Calculated properties

formula; space group; case; functional; remark; result; experimental value
Ge2PBr; Pmn21; 2D slab, 2-layer; rev-vdW-DF2; -; electron affinity 4.5 eV; -
MgCdZn4O6; P3m1; neutral O vacancy defect (site 1 of 6), 36 atoms per supercell, pure elements as reference; LDA; -; formation enthalpy 2.0 eV; -
ordered Ge0.75Si0.25; P3m1; -; revPBE; doubtful: it includes the strain energy of another functional's geometry; ΔEf 0.1 eV/atom; -
GaP; -; thin film exposing the (11-20) face, ~8 Å thick; r2SCAN+rVV10; -; electron affinity 3.8 eV; -
HfTiSi2; P21/m; (010) surface, 7.4 Å film; PBEsol; doubtful: it includes the strain energy of another functional's geometry; surface energy γ 2.1 J/m²; -
ordered Cd0.2Hg0.4Zn0.4Te; Cm; neutral Te vacancy defect (next to 2 Hg and 2 Zn), 30 atoms per supercell, pure elements as reference; PET-OMat-S (machine-learned potential); -; formation enthalpy 1.7 eV; -
GeSi3O8; P2/m; -; HSE06@PBE; -; "calculated maximum gap around the Fermi energy 5.500 eV; calculated energy gap between occupied and unoccupied states 5.500 eV"; -
ordered Sc0.5Al0.5N (110); P4/mmm; slab thickness = 4.3 Å; PBEsol; -; "average distance from each atom to its closest neighbor 2.039 Å; slab thickness between the outermost nuclei 2.258 Å; shortest interatomic distance d_min 1.931 Å"; -
Ag3ClBr2; P-3m1; Ag-site Hg (next to 3 Br and 3 Cl), 1/12 substitution; PBE+D4; doubtful; "total magnetic moment per cell 0.009 μ_B; max. atomic spin moment ms 0.003 μ_B"; -
2H-WS2; -; 2D slab, number of layers: 1; rev-vdW-DF2; -; ionization energy 5.9 eV; WS2 (R3m): ionisation energy = 5.74 eV (film, 1 layer)
MnCoB; Fmmm; -; r2SCAN; -; magnetic moment 1.0 μ_B/atom; -
wurtzite MgTe (11-20); P63mc; slab thickness = 9.1 Å; r2SCAN; -; ionization energy 6.2 eV; -
CaLiAs (10-10); P-62m; slab thickness = 18.6 Å; HSE06@PBE; -; ionization energy 3.3 eV; -
In2Al3P5; Imm2; -; PBEsol; without LO-TO splitting; highest optical phonon frequency at Γ 437 cm⁻¹; -
CdFeO2; R-3m; neutral Cd-on-Fe antisite, 28-atom cell, from the pure elements; PBE; -; formation enthalpy -0.4 eV; -
ordered NbAs0.5P0.5 (010); Pc; slab thickness = 9.6 Å; PBE; -; surface energy γ 1.9 J/m²; -
NiIr; P4/mmm; (110) surface, 15.1 Å film; PBE; -; workfunction 5.2 eV; -
Janus SnSSe; P3m1; 2D slab, 3-layer; HSE06@PBE; -; calculated smallest direct gap 1.686 eV; -
L1₁-ordered PtCu; -; -; PBE; -; N(E) within ~0.4 eV of EF 0.530 states/eV per atom; -
PtPBr; P3m1; 2D slab, 3-layer; LDA; doubtful; electron affinity 4.8 eV; -
BiSb3Se2Te4; Pm; sheet, 1 layer; PBE+D3(BJ); -; electron affinity 4.3 eV; -
Al2Cl5F; -; 2D slab; r2SCAN; doubtful; electron affinity 1.8 eV; -
In3NPAs (11-20); P3m1; slab thickness = 8.0 Å; PBEsol; -; "average distance from each atom to its closest neighbor 2.338 Å; slab thickness between the outermost nuclei 7.051 Å; shortest interatomic distance d_min 2.080 Å"; -
pyrite-type NiP2 (001); -; slab thickness = 5.4 Å; r2SCAN; doubtful: it includes the strain energy of another functional's geometry; surface energy γ 1.1 J/m²; -